GaAl3Sb4 in Cm by GGA-PBEsol → density 4.540 g/cm³, mean distance to the nearest neighbour 2.660 Å, lattice constant a 14.44 Å, lattice constant b 4.355 Å, lattice constant c 7.537 Å, β of the conventional cell 100.1 °
CuZnO2 in P-4m2, #115 by SevenNet-l3i5 (machine-learned potential) → volume 12.0 Å³ per atom
manganese(II) selenide in Cmc21, #36, uniaxial strain ε = +1% along [010] by GGA-PBEsol → lattice constant a 4.042 Å, lattice constant b 6.890 Å, lattice constant c 6.656 Å, density 4.798 g/cm³, mean distance to the nearest neighbour 2.462 Å, shortest distance from Se to its first shell of neighbours 2.462 Å [measured: unstrained MnSe (cubic, Fm-3m): density 5.45 g/cm³ (298 K)]
Cr3Si-type trimolybdenum silicide, [110]–[001] shear strain: +4.5% by GGA-PBEsol → mean distance to the nearest neighbour 2.495 Å, shortest distance from Mo to its first shell of neighbours 2.432 Å, longest distance from Mo to its first shell of neighbours 3.037 Å
vacancy-ordered double perovskite cesium hexaiodoplatinate, under biaxial strain of +2.4% in the (111) plane by GGA-PBEsol → volume 41.3 Å³ per atom [measured: unstrained Cs2PtI6 (Fm-3m): volume 40.73 Å³/atom (diffraction)]
HfTi2GeO8 in Pmmm, #47 by SevenNet-l3i5 (machine-learned potential) → volume 11.0 Å³ per atom
selenium in P3121, #152 by HSE → computed band gap 1.06 eV [measured: band gap 1.74 eV (hexagonal, 300 K, direct)]
VSnS4 in P3m1, #156 by HSE → net magnetic moment 0.17 μB per atom